revPBE+D3 run on CdCl2-type nickelous chloride (remark: D3 may have made this false) finished: lattice constant a = 3.449 Å, lattice constant c = 16.798 Å [experimental value: a = 3.481, c = 17.3 Å (CdCl2 type, 298 K)]
r²SCAN+rVV10 with independent particles and HSE06's gap, where absorption reaches 1 per μm run on cubic vacancy-ordered double perovskite rubidium hexaiodotellurate(IV), at the r2SCAN+rVV10 geometry (remark: by direct transitions alone, 0.39 eV above the indirect gap) finished: calculated optical gap = 2.10 eV [experimental value: Rb2TeI6 (P4/mnc): optical gap = 1.46 eV (300 K, diffuse reflectance)]
r²SCAN0 run on Cs₂O₁₂TeW₃ (space group No. 173) finished: volume = 16.0 Å³/atom [experimental value: volume = 16.03 Å³/atom (296 K, diffraction)]
revPBE+D3 run on Na₂OSb₂Ti₂ (space group No. 139) finished: volume = 19.2 Å³/atom [experimental value: volume = 20.40 Å³/atom (diffraction)]
AM05 run on Heusler MnNi₂Sn (space group No. 225) finished: formation energy = -0.17 eV/atom [experimental value: formation enthalpy = -0.308 eV per atom (give or take 0.03, by high-temperature direct reaction calorimetry)]
optB88-vdW run on beta-sodium disulphide finished: formation energy = -0.97 eV/atom [experimental value: formation enthalpy = -398 kJ/mol (powder, 298.15 K, experimental value quoted from the National Bureau of Standards tables)]
BLYP run on Eu₃In₂P₄ (space group No. 58) finished: formation energy = -0.90 eV/atom
HSE06+D3 run on CsCl-type TlBr (space group Pm-3m) (remark: of the electrons alone, at long wavelengths) finished: refractive index = 2.37, birefringence = 0.000 [experimental value: refractive index = 2.339 (cubic, at 10000 nm)]
RPBE run on indium monobromide (space group No. 63) (remark: it relaxed far from the starting structure) finished: volume = 50.9 Å³/atom [experimental value: volume = 32.67 Å³/atom (diffraction)]
r²SCAN with its own U and V run on VOCl (space group Pmmn), on the r2SCAN+U+rVV10 structure finished: spin moment of V = 1.56 μB [experimental value: ordered moment = 1.3 μB (for V, 2 K, neutron powder diffraction)]
optB86b-vdW run on ReO3-type scandium(III) fluoride finished: volume = 16.5 Å³/atom [experimental value: volume = 16.15 Å³/atom (300 K, diffraction)]
DFT (LDA) run on hexagonal Sc3In (space group P63/mmc) finished: volume = 21.4 Å³/atom [experimental value: volume = 23.13 Å³/atom (diffraction)]
r²SCAN+rVV10 run on Zr3Al (space group Pm-3m) finished: isotropic shear modulus = 60.3 GPa, isotropic Young's modulus = 152 GPa, isotropic Poisson's ratio = 0.257, elastic constant C11 = 156 GPa, elastic constant C12 = 78.3 GPa, elastic constant C13 = 78.3 GPa [experimental value: Young's modulus = 135 GPa (L1_2)]
optB86b-vdW run on Heusler Co₂GeMn finished: spin moment of Co = 1.02 μB, spin moment of Mn = 2.96 μB [experimental value: ordered moment = 0.93 μB (for Co, XMCD), ordered moment = 3.6 μB (L21, for Mn)]
DFT (PBEsol) run on potassium metatantalate (space group No. 221) (remark: of the electrons alone, at long wavelengths) finished: refractive index = 2.34, birefringence = 0.000 [experimental value: refractive index = 2.24 (cubic perovskite, at 633 nm, 298 K)]
DFT (r2SCAN) run on C15 HfZn2 (space group Fd-3m) finished: lattice constant a = 7.282 Å [experimental value: a = 7.32 Å (diffraction)]
MS2 run on Ge₂Na₂Se₆Zn (space group No. 140) finished: calculated band gap = 1.82 eV [experimental value: Ge2Na2Se6Zn (tetragonal): band gap = 2.36 eV]
B3LYP run on rock-salt europium monotelluride (space group No. 225) (remark: of the electrons alone, at long wavelengths) finished: refractive index = 2.45, birefringence = 0.000 [experimental value: refractive index = 2.7 (at 589 nm)]
AM05 run on BaCu2GeS4 (space group P3121) finished: calculated band gap = 1.11 eV [experimental value: band gap = 2.49 eV (UV-vis diffuse reflectance)]
B3LYP run on monazite-(Nd) (neodymium(III) phosphate) finished: static dielectric constant = 11.2 [experimental value: static permittivity = 10.3 (ceramic, microwave frequency)]
DFT (PBEsol) run on platinum(IV) selenide (space group No. 164) finished: formation energy = -0.41 eV/atom
vdW-DF3-opt2 run on tetragonal rutile tin(IV) oxide (remark: without LO-TO splitting) finished: highest zone-center phonon = 727 cm-1 [experimental value: highest zone-centre phonon = 776 cm⁻¹ (rutile, single crystal, B2g, Raman)]
LDA, Reuss's bound, as under hydrostatic pressure run on dicalcium cuprate (space group No. 71) finished: bulk modulus = 131 GPa
DFT (PBEsol) run on cubic dimagnesium germanide finished: isotropic shear modulus = 44.7 GPa, isotropic Young's modulus = 105 GPa, isotropic Poisson's ratio = 0.170, elastic constant C11 = 113 GPa, elastic constant C12 = 22.5 GPa, elastic constant C13 = 22.5 GPa [experimental value: shear modulus = 46.9 GPa (single crystal, isotropic average of measured single-crystal elastic constants), C11 = 118 GPa (single crystal, 298 K, adiabatic), C12 = 23 GPa (sound velocities)]
vdW-DF-cx run on antifluorite dimagnesium plumbide finished: isotropic shear modulus = 26.2 GPa, isotropic Young's modulus = 63.8 GPa, isotropic Poisson's ratio = 0.219, elastic constant C11 = 67.2 GPa, elastic constant C12 = 23.1 GPa, elastic constant C13 = 23.1 GPa [experimental value: shear modulus = 28.3 GPa, Young's modulus = 68.2 GPa, Poisson's ratio = 0.21, C11 = 71.7 GPa, C12 = 22.1 GPa]
B3LYP run on BaCuHo₂O₅ (space group No. 62) (remark: in its own antiferromagnetic order; 4f moments left out) finished: magnetic moment = 0.00 μB/atom
HSEsol run on hcp Zn (space group P63/mmc) finished: isotropic shear modulus = 50.9 GPa, isotropic Young's modulus = 125 GPa, isotropic Poisson's ratio = 0.229, elastic constant C11 = 213 GPa, elastic constant C12 = 45.6 GPa, elastic constant C13 = 50.4 GPa [experimental value: shear modulus = 37.9 GPa, Young's modulus = 104.5 GPa (298 K, commercially pure), Poisson's ratio = 0.25 (polycrystal, 295 K), C11 = 161 GPa (hexagonal, single crystal, 298 K, adiabatic), C12 = 34.2 GPa (hcp), C13 = 50.1 GPa (hcp)]
r²SCAN+rVV10 run on A15 Nb₃Pb finished: lattice constant a = 5.335 Å [experimental value: a = 5.27 Å (Cr3Si type)]
rev-vdW-DF2 run on D024 Ni₃Ti finished: isotropic shear modulus = 102 GPa, isotropic Young's modulus = 261 GPa, isotropic Poisson's ratio = 0.285, elastic constant C11 = 349 GPa, elastic constant C12 = 138 GPa, elastic constant C13 = 117 GPa
r²SCAN+D3 run on B₃Cr₅ (space group No. 140) finished: magnetic moment = 0.00 μB/atom
revPBE run on V6O13 (space group C2/m) finished: elastic constant C33 = 115 GPa, elastic constant C44 = 57.0 GPa, elastic constant C66 = 53.0 GPa
DFT (PBE) run on Cu₃SbSe₄ (space group No. 121) finished: elastic constant C33 = 74.8 GPa, elastic constant C44 = 27.9 GPa, elastic constant C66 = 25.8 GPa